First-principles data

| crystal | symmetry | case | experiment | method | remark | result |
|---|---|---|---|---|---|---|
| Sr2OsO6 | P-3 | sodium-for-strontium substitution (Na_{Sr}), 1 in every 6 substituted | - | PBEsol | - | substitution energy E_sub 4.88 eV |
| NbRu2Al(110) surface | P4/mmm | d_slab = 6.5 Å | - | r²SCAN | - | N(E) within ~0.2 eV of E_F 0.704 states/eV per atom |
| TlFeBr3(010) surface | Pnma | d_slab = 7.6 Å | - | TM | - | E_vac − E_CBM 4.62 eV |
| La2Ni2O5 | P42/m | (110) surface, 9.3 Å film | - | HSE06 | - | calculated minimum direct band gap 2.153 eV |
| Nb2RhAl3 | P6_3/mmc | neutral rhodium-site vacancy (V_{Rh}), 36-atom supercell | - | r²SCAN | - | N(E) within ~0.4 eV of E_F 0.590 states/eV per atom |
| post-perovskite CaSnO3 | - | - | CaSnO3 (Pm-3m): volume 10.97 Å³/atom (diffraction) | PBEsol | - | volume 12.1 Å³ per atom |
| Zr3Ga5(100) surface | Cmcm | d_slab = 8.8 Å | - | r2SCAN+SOC | - | calculated energy gap 0.00 eV |
| Pb5CdS6 | P-3m1 | - | - | PBEsol | - | calculated minimum direct band gap 0.373 eV |
| Fe4Co3(100) surface | I4/mmm | d_slab = 4.2 Å | - | MACE-MPA-0 (machine-learned potential) | - | E_surf 2.65 J/m2 |
| Y2C2Se | P-1 | boron-for-carbon substitution (B_{C}) (site 2 of 2), 1 in every 12 substituted | - | PBEsol | - | substitution energy E_sub 0.49 eV |
| MgZn2-type CaCd2 | - | sodium-for-calcium substitution (Na_{Ca}), 1 in every 12 substituted | - | vdW-DF3-opt2 | doubtful: it includes the strain energy of another functional's geometry | substitution energy E_sub 0.71 eV |
| WMo2Cr | F-43m | (110) surface, 4.3 Å film | - | r²SCAN | doubtful | magnetic moment per atom 0.28 μB per atom |
| Sr3Rh2Cu | R-3c | - | - | GAM | - | N(E) within ~0.4 eV of E_F 0.700 states/eV per atom |
| LaZnAl(110) surface | Pnma | d_slab = 7.9 Å | - | HISS | doubtful: it includes the strain energy of another functional's geometry | E_surf 1.38 J/m2 |
| Sr2Ir5Ge4 | Fmmm | neutral iridium-site vacancy (V_{Ir}) (site 2 of 3), 33-atom supercell | - | r²SCAN | - | N(E) within ~0.4 eV of E_F 0.381 states/eV per atom |
| YScAu2Ge2 | P3m1 | (11-20) surface, 6.5 Å film | - | rMS-RPBEl | - | work function 4.13 eV |
| Mg2ZnNiO4 | Pm | - | - | LDA | - | calculated energy gap 0.00 eV |
| Pd5Au2Te | C2/m | copper-for-palladium substitution (Cu_{Pd}) (next to 8 Pd and 4 Te), 1 in every 20 substituted | - | r²SCAN | - | substitution energy E_sub -0.04 eV |
| Ta6Mo | R-3m | W substituting for Ta (next to 3 Mo and 11 Ta), 1 in 24 | - | vdW-DF3-opt2 | doubtful: it includes the strain energy of another functional's geometry | substitution energy E_sub -0.02 eV |
| Ti2Cr2C3 | C2/m | (001) surface, 14.4 Å film | - | r²SCAN | doubtful: the cells may be in different spin or electronic states, so their differences needn't come from the stated change | magnetic moment per atom 0.22 μB per atom |
| ordered Ga0.5Al0.5P(11-20) surface | R-3m | d_slab = 9.6 Å | - | LDA | doubtful: it includes the strain energy of another functional's geometry | E_surf 1.06 J/m2 |
| TaV4Ga3 | Immm | - | - | PBEsol | - | calculated energy gap 0.00 eV |
| Ta3W2 | I4/mmm | - | - | HSE06 | - | N(E) within ~0.4 eV of E_F 0.766 states/eV per atom |
| ordered HfS1.25Te0.75 | Pm | selenium-for-tellurium substitution (Se_{Te}) (site 3 of 3), 1 in every 6 substituted | - | rVV10 | - | substitution energy E_sub -0.74 eV |